Calculations on HfO2 (P4_2/nmc) (applied [001]–[110] shear of +1.5%) with HSE06 (remark: doubtful: two programs disagree under PBEsol) yield a mean nearest-neighbour distance of 2.051 Å, a shortest center-to-vertex distance in the O coordination polyhedron of 2.051 Å and a largest O–ligand distance in the first coordination shell of 2.055 Å. With r2SCAN+rVV10, we obtain for Ni3AgCu2Sn2 (R3m) (remark: doubtful: it includes the strain energy of another functional's geometry) a formation energy from the elements of 0.0 eV atom⁻¹. Calculations on Ca2ZrTiN4 (P4mm) with PET-MAD-S 1.6 (machine-learned potential) yield a stiffness matrix element C11 of 126.3 GPa, a stiffness matrix element C12 of 147.9 GPa, a stiffness matrix element C13 of 88.80 GPa, a stiffness matrix element C33 of 199.5 GPa and a stiffness matrix element C44 of 56.07 GPa. Calculations on palmierite-type K2PbMo2O8 with AM05 yield a harmonic average of the effective mass of holes over crystal directions of 1.074 m₀. With BEEF-vdW, we obtain for Zr7Te (Fm-3m) a K0 of 95 GPa. Calculations on BeCdGeO4 (I-4) with DD-RSH-CAM yield a calculated min. direct gap of 6.109 eV. With r2SCAN, we obtain for Ti2MnCoSb2 (R3m) (remark: doubtful) a formation energy from the elements of -0.4 eV atom⁻¹. With MACE-MPA-0 (machine-learned potential), we obtain for Nb2TaVGe2 (Immm) (fixed Zr2TaVGe2 cell) a Voigt–Reuss–Hill shear modulus of 42.12 GPa, an isotropic Young's modulus in the Voigt–Reuss–Hill (VRH) scheme of 111.2 GPa, a Poisson's ratio (Voigt–Reuss–Hill average) of 0.320, a polycrystalline longitudinal sound velocity of 4.273 km/s, an aggregate shear-wave velocity VS of 2.199 km/s and a ΘD (elastic) of 280.4 K. With TASK, we obtain for SrNi2In2 (C2/m) a D(E) averaged from about 0.2 eV below to about 0.2 eV above EF of 0.589 states/eV per atom. Calculations on Bi2CN2O2 (P-3m1) with HSE06 yield a calculated energy gap of 3.0 eV. With PBEsol, we obtain for NpAl2 (Fd-3m) a volume per atom of 19 Å^3/atom. With rSCAN, we obtain for EuNiGe3 (I4mm) a largest local spin magnetic moment μ_spin of 6.445 Bohr magnetons. With rev-vdW-DF2, we obtain for Sn3PtSSe7 (Cm) a formation energy from the elements of -0.3 eV atom⁻¹. With r2SCAN+D3(BJ), we obtain for In2Sb2Se3Te3 (P2/m) a density of 6.268 g/cm³, a mean nearest-neighbour distance of 2.844 Å, an a of 7.127 Å, a lattice parameter b of 4.129 Å, a lattice parameter c of 10.09 Å and an interaxial angle β in the conventional cell of 102.9 deg. Calculations on AgAl2Se4 (P-42m) with PBEsol yield a D(E) averaged from about 0.2 eV below to about 0.2 eV above EF of 0.483 states/eV per atom, a Voigt–Reuss–Hill shear modulus of 13.64 GPa, an isotropic Young's modulus in the Voigt–Reuss–Hill (VRH) scheme of 36.67 GPa, a stiffness matrix element C11 of 56.16 GPa, a stiffness matrix element C12 of 43.56 GPa and a stiffness matrix element C13 of 25.80 GPa. Calculations on Pd4Cd3Al (I4/mmm) with HSE12s yield a D(E) averaged from about 0.2 eV below to about 0.2 eV above EF of 0.302 states/eV per atom. With r2SCAN, we obtain for Sn3Ge2Si7 (Cm) (remark: doubtful: the gap is so narrow that the bands may be crossed or inverted) a calculated energy gap of 0.0 eV. Calculations on BaGdFe4O7 (I-4) with MACE-MPA-0 (machine-learned potential) (remark: without LO-TO splitting) yield a highest-frequency Γ mode without LO–TO splitting of 506 cm^-1. Calculations on Sc2PtCu2 (I4/mmm) (ε_[110] = -1.6%, uniaxial) with r2SCAN yield an average lateral strain of 0.443 %. With r2SCAN, we obtain for InGaAl3Sb5 (R3m) (biaxial ε∥ = -3%, (0001) plane) a volume per atom of 29 Å^3/atom. Calculations on BaS (P6_3/mmc) (applied [0001]–[11-20] shear of +2.25%) with HSE06 yield a calculated energy gap of 2.9 eV. Experimentally, unstrained BaS (Fm-3m) has a band gap of 3.78 eV. Calculations on ScIrAl (P-62m) with r2SCAN (remark: without LO-TO splitting) yield a highest-frequency Γ mode without LO–TO splitting of 350 cm^-1. Calculations on 3C-SiC (F-43m) (+1% biaxial strain in the (111) plane) with PBEsol yield a volume per atom of 11 Å^3/atom. In experiments on unstrained SiC (F-43m), the volume is 10.35 Å³/atom (diffraction). Calculations on Ta2Ru (C2/m) (-2.4% uniaxial strain along [100]) with r2SCAN yield a volume per atom of 16 Å^3/atom.